Simulation summary

1. Ba3P6N8O6 (P-3), +3% shear strain between [1-100] and [11-20]: HSE06@PBE computed VBM–CBM gap 6.00 eV
2. PdFeZn2 (P4/mmm): SevenNet-0 (machine-learned potential) (remark: doubtful: it relaxed to a cell whose proportions differ from the given one's by over 8%) shear modulus (VRH average) 31.81 GPa, E_VRH 88.25 GPa, stiffness matrix element C11 228.6 GPa, stiffness matrix element C12 90.52 GPa, stiffness matrix element C13 115.7 GPa, stiffness matrix element C33 126.5 GPa
3. Cr (Im-3m): DFT-PBEsol bulk elastic modulus 283 GPa; vs expt.: bulk modulus 160.2 GPa
4. Zn6S2Se3Te (Cm), uniaxial strain ε = -2.4% along [010]: Stillinger-Weber (force field) volume 22.6 Å3/atom
5. Bi, sheet: GLLB-SC computed VBM–CBM gap 1.08 eV
6. SrTl (Pm-3m): WC mean density of states in a window of roughly ±0.2 eV centred on EF 0.583 states/eV per atom, average Fermi velocity 7.567 10⁵ m/s, direction-averaged ωp 5.506 eV, direction-averaged ρλ 13.88 10⁻¹⁶ Ω m²
7. BiNbTe4 (P-6m2): PBE+D3(BJ) E_form -0.15 eV/atom
8. Fe2PtNi (P2/m), uniaxial strain ε = +3% along [010]: DFT-PBE volume 12.9 Å3/atom
9. ScSi2NbO8 (I-4m2), +3.6% equibiaxial strain in (001), other strain components zero: DFT-PBE avg. NN distance rNN 1.753 Å, shortest Nb–neighbor distance in the first coordination shell 2.152 Å, longest Nb bond length in the first coordination shell 2.188 Å
10. CoCu2Ni (P3m1): DFT-r2SCAN (remark: doubtful: it includes the strain energy of another functional's geometry) E_form 0.05 eV/atom
11. GdPd3 (Pm-3m), -0.8% biaxial strain in the (110) plane: DFT-PBEsol (remark: doubtful) mean density of states in a window of roughly ±0.2 eV centred on EF 0.444 states/eV per atom, degree of spin polarisation around EF -2.67 %
12. Cs2AgYCl6 (Fm-3m), uniaxial strain ε = +4.5% along [001]: DFT-PBEsol computed VBM–CBM gap 3.45 eV
13. Al4HfZrC5 (R3m): SevenNet-0 (machine-learned potential) volume 12.0 Å3/atom
14. Lu4CoGa12 (Im-3m): DFT-PBE unit-cell parameter a 8.489 Å
15. InGaAlN3 (P3m1): GW (G0W0@PBE) computed VBM–CBM gap 1.72 eV
16. Ag5FI4 (I4/mmm): rev-vdW-DF2 (remark: doubtful: it includes the strain energy of another functional's geometry) E_form -0.42 eV/atom
17. NbTiSiGe (Pmmm), pressure: 5 GPa: DFT-r2SCAN mean density of states in a window of roughly ±0.2 eV centred on EF 0.527 states/eV per atom, average Fermi velocity 5.072 10⁵ m/s
18. Al6N3PAs2 (Cm): PET-OMAD-S (machine-learned potential) softest optical mode frequency at q = 0 (negative if unstable) 83.83 1/cm
19. HfO2 (P42/nmc), at 8 GPa: MACE-MPA-0 (machine-learned potential) volume 10.8 Å3/atom; vs expt.: HfO2 (P21/c) at ambient pressure: volume 11.53 Å³/atom (diffraction)
20. Ag2Se (Cmcm), Pnma starting geometry: SevenNet-0 (machine-learned potential) bulk elastic modulus 23 GPa
21. LiLa2TaO6 (P2_1/c), under biaxial strain of +2% in the (001) plane: DFT-PBEsol unit-cell parameter a 5.696 Å, length of lattice vector b 5.874 Å, unit-cell parameter c 9.597 Å, D_calc 7.182 g/cm^3, avg. NN distance rNN 2.082 Å, shortest O–neighbor distance in the first coordination shell 1.988 Å; vs expt.: LiLa2TaO6 (P21/c): a = 5.621, b = 5.776 Å (powder X-ray diffraction, on the paper's own axes)
22. RuO4 (C2/c), +1.5% biaxial strain in the (100) plane, other dimensions held: DFT-r2SCAN (remark: doubtful) hole conductivity effective mass (directional harmonic mean) 4.335 m_0
23. HfTa2 (Fd-3m): SevenNet-l3i5 (machine-learned potential) volume 20.1 Å3/atom
24. ordered Ge0.25Si0.75O2 (P3m1): DFT-HSE06 computed minimum vertical band gap 6.591 eV
25. Ga3AsP2O12 (C2), under biaxial strain of +1.6% in the (100) plane: MACE-MPA-0+D3(BJ) (machine-learned potential) volume 13.7 Å3/atom
26. AgCu2Ga (P4/mmm), under biaxial strain of +1% in the (001) plane: DFT-PBEsol mean density of states in a window of roughly ±0.2 eV centred on EF 0.270 states/eV per atom, average Fermi velocity 10.59 10⁵ m/s, half-trace of the in-plane stress tensor (compression negative) 0.460 GPa
27. Ag2InScO4 (P-3m1), under biaxial strain of -1% in the (0001) plane: PET-MAD-S 1.6 (machine-learned potential) E(ε) − E(0) 2.029 meV atom⁻¹, half-trace of the in-plane stress tensor (compression negative) -2.313 GPa
28. rh-In2O3, under biaxial strain of -0.8% in the (0001) plane: PBE+D3 (remark: doubtful) hole conductivity effective mass (directional harmonic mean) 1.621 m_0
29. Ga2Al2N3Sb (P3m1): PET-OMat-S (machine-learned potential) stiffness matrix element C44 19.76 GPa
30. TiSiO4 (P-3m1): GW (G0W0@PBE) computed minimum vertical band gap 5.803 eV
31. MgTaO3 (Pm-3m): SevenNet-0 (machine-learned potential) softest optical mode frequency at q = 0 (negative if unstable) -213.3 1/cm
32. stishovite (SiO2) (P42/mnm), +2.25% shear strain between [110] and [001]: GW (G0W0@PBE) computed VBM–CBM gap 7.84 eV; vs expt.: unstrained SiO2 (P42/mnm): optical gap 8.75 eV (single crystal, 290 K, optical absorption threshold)